{"compound": "boron nitride (BN)", "space_group": "F-43m", "system": "+2% uniaxial strain parallel to [001]", "observed": "unstrained BN (zincblende, F-43m): static permittivity = 7.1", "method": "r²SCAN+D3(BJ)", "εs": 7}
{"compound": "At4La4S3Se", "space_group": "Cm", "method": "HSE06+D3(BJ)", "directional harmonic mean hole mass ⟨1/mh*⟩⁻¹ [mₑ]": 0.535, "G_VRH [GPa]": 12.82, "polycrystalline Young's modulus (Hill) [GPa]": 33.76, "highest Γ-point phonon frequency of the simulation cell [cm-1]": 282.6, "ΔH_mix relative to LaSAt (R-3m) and LaSeAt (R-3m) [meV per atom]": 5.379, "Voigt-Reuss-Hill Poisson ratio ν_VRH": 0.316}
{"compound": "BaCaLaNbO6", "space_group": "I-4", "method": "PBEsol", "⟨ε∞⟩": 4.913, "orientationally averaged refractive index in the long-wavelength limit": 2.216, "optical birefringence (extraordinary minus ordinary)": 0.032}
{"compound": "Mg2N2Ni", "space_group": "Fmmm", "method": "PBEsol", "remark": "doubtful: it relaxed to a cell whose proportions differ from the given one's by over 8%", "K0 [GPa]": 124}
{"compound": "6H-silicon carbide", "space_group": "P63mc", "system": "-1% (10-10) biaxial strain", "method": "Tersoff (force field)", "strain energy Es [meV per atom]": 3.706, "direction-averaged in-plane stress σip (positive for tension) [GPa]": -5.991}
{"compound": "Mg2Se3TeZn2", "space_group": "R3m", "method": "PET-OMAD-S (machine-learned potential)", "c44 [GPa]": 12.21, "Voigt-Reuss-Hill Poisson ratio ν_VRH": 0.356, "longitudinal acoustic velocity (polycrystalline average) [km s⁻¹]": 4.001, "isotropic aggregate VS [km s⁻¹]": 1.889, "Debye temperature ΘD from the average sound velocity [K]": 214.6}
{"compound": "CsCl-type iron monosilicide", "system": "at 12 gigapascals", "method": "HSE06", "V/N [Å3/atom]": 10}
{"compound": "CdVO3", "space_group": "Cmcm", "observed": "CdVO3 (Pnma): net moment = 0.2 μB/atom (roughly, at 2 K, by SQUID magnetometry, on a polycrystal)", "method": "LDA", "net spin moment [Bohr magnetons per atom]": 0.2}
{"compound": "AgCsMgTe2", "space_group": "I-4m2", "method": "HSEsol", "calculated minimum direct band gap [eV]": 2.360}
{"compound": "AgCaGe2Mn", "space_group": "F222", "method": "r2SCAN", "calculated Eg [eV]": 0.0}
{"compound": "RbClF", "space_group": "I4/mmm", "system": "on the lattice of CsClF", "method": "HSE06+BSE", "binding energy Eb of the lowest-energy direct exciton [eV]": 3.650, "spectral position of the lowest-energy bright exciton [eV]": 3.255}
{"compound": "InSe", "space_group": "C2/m", "observed": "InSe (γ): band gap = 1.25 eV (direct, bulk)", "method": "LDA", "calculated Eg [eV]": 1.0}
{"compound": "Ca2In", "space_group": "I4/mmm", "method": "PBEsol", "resistivity–mean free path product in the basal plane [10⁻¹⁶ Ω m²]": 16.82, "bulk resistivity × MFP, c direction [10⁻¹⁶ Ω m²]": 13.23}
{"compound": "BaIn2Mg2", "space_group": "I4/mmm", "method": "PET-MAD-S 1.6 (machine-learned potential)", "lowest zone-center optical phonon frequency (negative if imaginary) [cm-1]": 67.69}
{"compound": "PtRu4Ti", "space_group": "F-43m", "system": "same cell size and shape as TiCo4Pt", "method": "LDA", "mean density of states in a window of roughly ±0.2 eV centred on EF [states/eV per atom]": 1.203}
{"compound": "Ag2AlLa3", "space_group": "P-3m1", "method": "PBEsol", "resistivity–mean free path product in the basal plane [10⁻¹⁶ Ω m²]": 17.70, "bulk resistivity × MFP, c direction [10⁻¹⁶ Ω m²]": 16.80, "Voigt-Reuss-Hill Poisson ratio ν_VRH": 0.394, "longitudinal acoustic velocity (polycrystalline average) [km s⁻¹]": 3.225, "isotropic aggregate VS [km s⁻¹]": 1.348, "Debye temperature ΘD from the average sound velocity [K]": 152.3}
{"compound": "AsCuGa2S2", "space_group": "I-4m2", "system": "-1% uniaxial strain parallel to [100]", "method": "PBEsol", "lowest zone-center optical phonon frequency (negative if imaginary) [cm-1]": 68.55}
{"compound": "Ag2AuTe4TiTl", "space_group": "P-42m", "method": "PBEsol", "enthalpy of formation [eV per atom]": -0.2}
{"compound": "Li2AcBS4", "space_group": "I-42m", "method": "PET-OMat-S+D3(BJ) (machine-learned potential)", "K0 [GPa]": 71}
{"compound": "Ca2Ga3Ge", "space_group": "Cm", "method": "r²SCAN+D3(BJ)", "mean density of states in a window of roughly ±0.2 eV centred on EF [states/eV per atom]": 0.336}
{"compound": "Ba2CdTe2F2", "space_group": "P-4m2", "method": "SevenNet-0 (machine-learned potential)", "lowest zone-center optical phonon frequency (negative if imaginary) [cm-1]": 39.37}
{"compound": "As2CdMgP2Sn2", "space_group": "P1", "method": "SevenNet-0 (machine-learned potential)", "enthalpy of formation [eV per atom]": -0.2}
{"compound": "Mg3STe2", "space_group": "Cc", "system": "-1.5% (001) biaxial strain", "method": "PBEsol", "V/N [Å3/atom]": 29}
{"compound": "Cu2MgRh", "space_group": "I-4m2", "system": "same cell size and shape as MgAgCu2", "method": "LDA", "mean density of states in a window of roughly ±0.2 eV centred on EF [states/eV per atom]": 0.581, "average Fermi velocity [10⁵ m/s]": 4.343}